compound & symmetry & system & method & remark & result & experiment \\
\hline
Mo$_2$TiHfSi$_4$ & C2/m, #12 & neutral molybdenum-on-titanium antisite defect ($\mathrm{Mo_{Ti}}$), vs. pure elements, 32 atoms/cell & PET-MAD-S 1.6 (machine-learned potential) & - & defect formation energy 0.7 eV & - \\
CoCuSi4 & R-3m & (11-20) surface, 5.8 Å film & PBE & - & specific surface energy 1.2 J m⁻² & - \\
Ge$_2$Si$_3$(001) slab & C2/m, #12 & hydrogen-terminated film, 10.7 Å thick & PBEsol & - & EA 3.7 eV & - \\
Nb$_2$YLaO$_8$ & C2, #5 & substitutional hafnium impurity at the niobium site ($\mathrm{Hf_{Nb}}$) (site 2 of 2), substitution level 1/4 & r²SCAN & - & cell spin magnetic moment 0.999 μB; max. atomic spin moment m$_s$ 0.199 μB & - \\
zincblende gallium phosphide & F-43m, #216 & - & PBE & - & average volume per atom 21 Å³ per atom & volume 20.24 Å³/atom (diffraction) \\
BiSbTe3 & - & sheet & HSE06 & - & EA 4.2 eV & - \\
WCrCN & Pmm2, #25 & - & LDA & doubtful: it includes the strain energy of another functional's geometry & formation energy -0.5 eV/atom & - \\
TaHfSi & Fmmm, #69 & - & PBE & - & formation energy -0.6 eV/atom & - \\
Al$_3$Th & P6$_3$/mmc, #194 & neutral interstitial carbon ($\mathrm{C_{i}}$), supercell size: 24 atoms & r²SCAN & - & maximum atomic displacement in the host lattice 0.125 angstrom & - \\
WMoSe3Te & P3m1 & neutral Se-on-Te antisite, 24-atom cell & HSE06 & - & calculated largest energy gap near the Fermi level 1.168 eV; calculated energy of the lowest unoccupied state relative to the highest occupied state 1.168 eV & - \\
NiCdSb4 & P21/c & - & WC & - & electronic density of states near the Fermi level (within about 0.4 eV) 0.522 states/eV per atom & - \\
NiFe$_2$Ru & P4/mmm, #123 & - & r²SCAN & - & electronic density of states near the Fermi level (within about 0.2 eV) 1.206 states/eV per atom; average Fermi velocity 2.144 10⁵ m/s; degree of spin polarisation around E$_F$ -24.72 %; max. atomic spin moment m$_s$ 3.027 μB & - \\